Simulation summary

PBE run on R8 Ge, (11-20) surface, 7.4 Å film, hydrogen-capped finished: computed lowest direct bandgap = 1.294 eV
HSE06@PBE run on monoclinic HfZrSn₂S₈ (Pm), nanosheet, 1 layer finished: computed lowest direct bandgap = 2.610 eV
PBEsol run on antifluorite Na₂Te, (311) surface, 8.7 Å film finished: computed lowest direct bandgap = 1.382 eV
revPBE run on trigonal BaCd₂SbBi (P3m1), (11-20) surface, 7.4 Å film finished: computed lowest direct bandgap = 0.451 eV
PBE0@PBE run on GaPO4 (I-4), (100) surface, 9.9 Å film finished: computed lowest direct bandgap = 5.951 eV; vs observed: bulk GaPO4 (P3121): band gap = 7.1 eV
HSEsol run on marshite (CuI), (110) surface, 19.0 Å film finished: computed lowest direct bandgap = 2.727 eV; vs observed: bulk CuI (F-43m): band gap = 3.0 eV
PBEsol run on monoclinic CdP₄ (P2₁/c), (010) surface, 7.7 Å film (remark: doubtful: the cells may differ in a second way, such as a distortion that only some of them made, so their differences needn't come from the stated change) finished: computed lowest direct bandgap = 0.471 eV; vs observed: bulk CdP4 (P21/c): band gap = 0.91 eV
PBEsol run on monoclinic Bi₂Sb₂Se₃Te₃ (Cm), (010) surface, 4.2 Å film finished: computed lowest direct bandgap = 1.594 eV
LDA run on tetragonal Ca₄PSbO (I4mm) finished: computed lowest direct bandgap = 1.171 eV
rVV10 run on monoclinic W₂MoS₄Se₂ (Cm) finished: computed lowest direct bandgap = 1.467 eV
PBE run on 3R-MoTe₂, nanosheet, 1 layer finished: computed lowest direct bandgap = 1.108 eV; vs observed: bulk MoTe2 (P63/mmc): smallest direct gap = 1.06 eV (spectroscopic ellipsometry)
HSE06@PBE run on GaAlS3 (C2/m), (001) surface, 6.8 Å film finished: computed lowest direct bandgap = 3.333 eV
HSE06@PBE run on GaN, (110) thin film, about 10 Å thick finished: computed lowest direct bandgap = 2.837 eV
PBE0@PBE run on α-PbF2 (Pnma) finished: computed lowest direct bandgap = 6.559 eV; vs observed: PbF2 (Fm-3m): band gap = 5.84 eV (298 K, reflectance)
PBE0@PBE run on BC8 C, (001) surface, 8.9 Å film, hydrogen-capped finished: computed lowest direct bandgap = 3.931 eV; vs observed: bulk C (diamond, Fd-3m): smallest direct gap = 7.3 eV
LDA (VWN) run on hexagonal BP (P6₃/mmc), nanosheet, 1 layer finished: computed lowest direct bandgap = 0.839 eV; vs observed: BP (F-43m): smallest direct gap = 4.25 eV (film, photo- and electroreflectance)
PBE run on orthorhombic SnGeSSe (Pmc2₁), (110) surface, 11.7 Å film finished: computed lowest direct bandgap = 1.091 eV
r2SCAN run on rhombohedral In₂NP (R3m), (11-20) surface, 7.6 Å film finished: computed lowest direct bandgap = 0.899 eV
PBEsol run on tetragonal KInS₂ (I-42d), (110) surface, 7.6 Å film finished: computed lowest direct bandgap = 2.130 eV
PBE0@PBE run on tetragonal HfO₂ (P4₂/nmc), (100) surface, 9.0 Å film finished: computed lowest direct bandgap = 5.661 eV; vs observed: bulk HfO2 (phase not stated): smallest direct gap = 5.9 eV
PBE+D3 run on wurtzite GaSb (P63mc), (11-20) surface, 10.7 Å film finished: computed lowest direct bandgap = 1.156 eV; vs observed: GaSb (P63mc): band gap = 0.84 eV (nanostructure, monochromated valence EELS onset)
PBEsol run on monoclinic ZrTiO₄ (P2/c), (001) surface, 10.2 Å film finished: computed lowest direct bandgap = 2.288 eV; vs observed: bulk ZrTiO4 (alloy, Pbcn): band gap = 3.65 eV (diffuse reflectance at room temperature)
HSE06@PBE run on rhombohedral Cs₂HF (R-3m) finished: computed lowest direct bandgap = 4.465 eV
PBE+D3 run on hexagonal Li₃Sb (P6₃/mmc), (11-20) surface, 6.8 Å film finished: computed lowest direct bandgap = 0.889 eV; vs observed: Li3Sb (Fm-3m): smallest direct gap = 3.1 eV (film, optical)
HSE06@PBE run on Ag3SnP7 (P21/m) (remark: doubtful) finished: computed lowest direct bandgap = 1.270 eV
PBEsol run on zinc-blende GaAs (F-43m), (110) surface, 6.0 Å film finished: computed lowest direct bandgap = 0.857 eV; vs observed: bulk GaAs (zincblende, F-43m): band gap = 1.43 eV
PBE run on monoclinic YAl₃N₄ (C2/m), (100) surface, 9.9 Å film finished: computed lowest direct bandgap = 1.317 eV
PBE run on monoclinic Ga₂AlAs₂Sb (Cm), (010) surface, 6.3 Å film finished: computed lowest direct bandgap = 0.665 eV
LDA run on CdSb (Pbca), (001) surface, 13.1 Å film finished: computed lowest direct bandgap = 0.434 eV
PBEsol run on SnSi2CGe2 (Imm2), (100) surface, 3.8 Å film finished: computed lowest direct bandgap = 1.096 eV
HSE06@PBE run on alpha-SnS, (010) surface, 4.0 Å film finished: computed lowest direct bandgap = 1.983 eV; vs observed: bulk SnS (orthorhombic, Pnma): smallest direct gap = 1.3 eV
rVV10 run on LiZnN, (110) thin film, about 10 Å thick, with In for the outermost Li finished: computed lowest direct bandgap = 0.821 eV